We ran HSE06 on a sheet of WS2 (biaxial strain ε_∥ = +0.75%) and found that its computed band gap is 2.35 eV.
We ran r²SCAN on rhombohedral ordered ZnSn0.5Ge0.5O3 (R3, rhombohedral) (biaxially strained by +2.25% in the (0001) plane, cell otherwise fixed) and found that its computed band gap is 2.16 eV.
When cubic CsCdCl3 (Pm-3m) is calculated with GW (G₀W₀@LDA), the computed band gap is 3.49 eV. Measurements on CsCdCl3 (P63/mmc) find an optical gap of 4.75 eV (optical absorption).
When trigonal Sc2O3 (P-3m1, trigonal) is calculated with GW (G₀W₀@PBE), the computed band gap is 5.43 eV. Experimentally, Sc2O3 (Ia-3) has a band gap of 6.0 eV (approximate).
We ran r²SCAN on MnCoAlSi (F-43m) (+0.75% uniaxial strain along [111]) and found that its computed band gap is 0.00 eV.
When orthorhombic Ca2RuO4 (Cmce, orthorhombic) is calculated with PBEsol, the computed band gap is 0.00 eV.
When a sheet of ScSbSeTe2 (ε_xx = +1%, other strain components zero, x ∥ shortest lattice vector) is calculated with HSE06 (remark: doubtful: the k-points may have missed a band edge, or a crossing of bands), the computed band gap is 1.26 eV.
When Sr6CN2Te (P4/mmm) (at 1.5 GPa) is calculated with PBEsol (remark: doubtful: the gap is so narrow that the bands may be crossed or inverted), the computed band gap is 0.11 eV.
When tetragonal ordered Ba0.5Sr0.5TaO3 (P4/mmm, tetragonal) ([100] axis strained uniaxially by -0.8%) is calculated with PBE, the computed band gap is 0.00 eV.
When trigonal CaMg2Sb2 (P-3m1, trigonal) (-1.5% biaxial strain parallel to (0001)) is calculated with HSE06@PBE, the computed band gap is 1.52 eV.
When tetragonal HfO2 (P4_2/nmc, tetragonal) (biaxially strained by +2% in the (110) plane, cell otherwise fixed) is calculated with HSE06@PBE, the computed band gap is 6.47 eV. In experiments on unstrained HfO2 (monoclinic, P21/c), the band gap is 5.7 eV.
When tetragonal NaLiZnO2 (I4mm, tetragonal) (pressure: 7.5 GPa) is calculated with PBEsol, the computed band gap is 1.97 eV.
We ran HSEsol on tetragonal Cu2GaBiSe4 (I-4, tetragonal) and found that its computed band gap is 1.26 eV.
When InSb3Se3Te3 (R3m) is calculated with optB88-vdW (remark: doubtful: the gap is so narrow that the bands may be crossed or inverted), the computed band gap is 0.14 eV.
We ran HSE06@PBE on triclinic K4SnO4 (P-1, triclinic) and found that its computed band gap is 4.08 eV.
We ran r²SCAN on tetragonal Sr3HfMn2O9 (P4mm, tetragonal) (-1.5% biaxial strain parallel to (001)) and found that its computed band gap is 0.00 eV.